hexagonal SmNd (P6$_{3}$/mmc)
functional: PW91
maximum spin magnetic moment on a single atom: 5.867 μB

orthorhombic FeNiB$_{2}$ (Amm2)
functional: DFT-PBEsol
density of states within about 0.2 eV of the Fermi energy: 0.456 states/eV per atom
mean Fermi velocity ⟨v$_{F}$⟩: 3.009 10⁵ m/s
spin polarisation near the Fermi level: 5.85 %
maximum spin magnetic moment on a single atom: 0.946 μB

monoclinic HfPtS$_{4}$ (P2/m), +1.6% (001) biaxial strain, out-of-plane dimension fixed
functional: DFT-PBEsol
computed bandgap energy: 0.6 eV

trigonal ordered AlAs$_{0.5}$P$_{0.5}$ (P3m1)
functional: GFN1-xTB (tight binding)
average volume per atom: 21 Å³/atom

MoReTe4, sheet
functional: DFT-PBE
density of states within about 0.2 eV of the Fermi energy: 0.359 states/eV per atom

triclinic CuMnO$_{2}$ (P$\bar{1}$), +2.4% (100) biaxial strain
functional: DFT-PBEsol
lattice parameter a: 2.813 Å
cell length b: 3.158 Å
cell length c: 6.009 Å
theoretical density: 5.472 g/cm³
mean nearest-neighbor separation: 1.863 Å
smallest first-neighbour distance of copper: 1.847 Å
expt.: CuMnO2 (triclinic distorted delafossite, C-1 setting, P-1): a = 5.575, b = 2.88, c = 5.893 Å (2 K, neutron powder diffraction, on the paper's own axes); unstrained CuMnO2 (crednerite, C2/m): density 5.3 g/cm³

Li3Ga2 (R-3m)
functional: DFT-r2SCAN
remark: doubtful
mean nearest-neighbor separation: 2.640 Å
lattice parameter a: 4.312 Å
mean distance between the gallium site and the 14 closest atoms: 2.848 Å
expt.: a = 4.367, c = 13.896 Å (diffraction)

rhombohedral ordered InTe$_{0.5}$Se$_{0.5}$ (R3m)
functional: DFT (LDA)
average volume per atom: 31 Å³/atom

orthorhombic CuSiO$_{3}$ (Ibam)
functional: PBE+D4+U
magnetic moment: 0.2 μB per atom

tetragonal Ca$_{3}$Cu$_{2}$FeO$_{6}$ (P4/mmm), +1% (001) biaxial strain
functional: DFT-PBEsol
lattice parameter a: 3.860 Å
cell length c: 9.477 Å
theoretical density: 4.694 g/cm³
mean nearest-neighbor separation: 2.061 Å
smallest first-neighbour distance of copper: 1.930 Å
longest Cu–neighbour distance in the first coordination sphere: 1.930 Å

CdCoO2 (Cmmm)
functional: DFT-r2SCAN
maximum spin magnetic moment on a single atom: 2.615 μB

monoclinic ordered Sn$_{0.3125}$Ge$_{0.0625}$Si$_{0.625}$ (P2), -1% (100) biaxial strain
functional: DFT (LDA)
remark: doubtful: the gap is so narrow that the bands may be crossed or inverted
computed bandgap energy: 0.0 eV

Cd3MnTe4 (Pmm2), +3% biaxial strain in the (001) plane
functional: B3LYP
magnetic moment: 0.0 μB per atom

In3Sb2As (I-4m2)
functional: SevenNet-l3i5 (machine-learned potential)
average volume per atom: 34 Å³/atom

cubic BaTiO$_{3}$ (Pm$\bar{3}$m), +5.4% [001]/[110] shear strain
functional: DFT-r2SCAN
mean nearest-neighbor separation: 2.154 Å
smallest first-neighbour distance of barium: 2.773 Å
longest Ba–neighbour distance in the first coordination sphere: 2.881 Å

orthorhombic Ni$_{4}$As$_{3}$Bi (Pmm2)
functional: DFT-r2SCAN
density of states within about 0.2 eV of the Fermi energy: 0.576 states/eV per atom

tetragonal CaIrO$_{3}$ (I4/mcm)
functional: DFT-r2SCAN
remark: doubtful: it includes the strain energy of another functional's geometry
heat of formation: -1.8 eV/atom

trigonal Pd$_{2}$Mg$_{3}$ (P$\bar{3}$m1)
functional: PET-MAD-S 1.6 (machine-learned potential)
compression modulus: 70 GPa

orthorhombic TiSnS$_{4}$ (Imma)
functional: DFT-HSE06
computed lowest direct bandgap: 0.572 eV

monoclinic Pd$_{3}$NiGe$_{4}$ (Pm), external pressure of 10 GPa
functional: PET-OMat-S (machine-learned potential)
average volume per atom: 15 Å³/atom

monoclinic Pt$_{3}$IrSi$_{4}$ (Cm), uniaxial ε_[001] = -1.5%, ε$_{⊥}$ = 0
functional: vdW-DF2
computed bandgap energy: 0.0 eV

hexagonal MoPt (P$\bar{6}$m2), -1% (0001) biaxial strain
functional: PET-OMat-S (machine-learned potential)
E(ε) − E(0): 3.809 meV/atom
mean in-plane stress (negative in compression): -3.936 GPa

orthorhombic FeNi$_{3}$B$_{2}$ (Fmm2), +3% [010] uniaxial strain
functional: DFT-PBEsol
remark: not the ground state
average volume per atom: 9 Å³/atom

Ti3V2N5 (R-3m), +3% uniaxial strain along [0001]
functional: GFN1-xTB (tight binding)
E(ε) − E(0): 6.395 meV/atom
uniaxial stress (+ tensile, − compressive): 6.798 GPa

rhombohedral SrPbCl$_{4}$ (R$\bar{3}$m)
functional: DFT (LDA)
Debye temperature from elastic constants: 200.4 K

orthorhombic HfZrTi$_{2}$O$_{8}$ (C222), -1.5% [010] uniaxial strain
functional: DFT-r2SCAN
remark: doubtful
hole effective mass (harmonic mean over directions): 2.399 m0

cubic KCu$_{3}$VS$_{4}$ (P$\bar{4}$3m)
functional: optB86b-vdW
average volume per atom: 21 Å³/atom

orthorhombic Cd$_{7}$HgSe$_{6}$Te$_{2}$ (Amm2)
functional: PET-OMAD-S (machine-learned potential)
G$_{H}$: 14.17 GPa
Young's modulus E in the Hill approximation: 38.70 GPa

ZrS2, sheet, -1.5% uniaxial strain along a shortest lattice vector
functional: DFT-HSE06
computed bandgap energy: 1.7 eV

tetragonal KInSe$_{2}$ (P$\bar{4}$m2)
functional: DFT-PBEsol
remark: doubtful
average electronic part of the relative permittivity: 5.110
orientationally averaged refractive index in the long-wavelength limit: 2.260

sphalerite-type CdTe, uniaxial ε_[001] = +1.6%, ε$_{⊥}$ = 0
functional: PW91
E(ε) − E(0): 1.436 meV/atom
uniaxial stress (+ tensile, − compressive): 0.759 GPa

rhombohedral Mg$_{6}$HgTe$_{7}$ (R3m), using the Cd$_{6}$HgTe$_{7}$ cell parameters
functional: DFT (LDA)
hole effective mass (harmonic mean over directions): 0.264 m0